Simulation summary

| Crystal | Symmetry | System | Theory | Theoretical smallest direct gap [eV] | expt. |
|---|---|---|---|---|---|
| Sn3SeTe2 | #164 | (11-20)-oriented surface, film thickness 4.4 Å | HSE06 | 1.669 | - |
| SrH4N2 | #141 | (001)-oriented surface, film thickness 13.6 Å | PBEsol+D3(BJ) | 2.027 | - |
| Cs2AgCl7 | I4/mmm | (010) surface, 15.1 Å film | HISS | 2.201 | - |
| MoWSeTe3 | #31 | free-standing 2D crystal, layer number N = 1 | HSE06 | 1.551 | - |
| Hg3Zn2Se2Te3 | Cm | (010) surface, 6.5 Å film | PBEsol+D3(BJ) | 1.310 | - |
| ZrHf2SiC4 | #156 | (11-20)-oriented surface, film thickness 8.7 Å | HSE06 | 1.556 | - |
| Sn5S6 | #12 | (010)-oriented surface, film thickness 16.9 Å | HISS | 0.946 | - |
| CdCa2As2 | #36 | (100)-oriented surface, film thickness 8.6 Å | HSEsol | 1.049 | bulk CdCa2As2 (Cmc21): band gap 1.0 eV (UV/vis absorption) |
| SnZrS4 | #15 | free-standing 2D crystal, layer number N = 1 | r²SCAN+D3(BJ) | 1.538 | - |
| GeO2 | - | (001) thin film, thickness of about 10 Å, with substitution of the outermost O by Se | r²SCAN | 2.199 | - |
| LaHS2 | #11 | (100)-oriented surface, film thickness 15.6 Å | HSE06 | 3.694 | - |
| BZrN2Cl | I-4m2 | (100) surface, 3.9 Å film | PBEsol | 2.879 | - |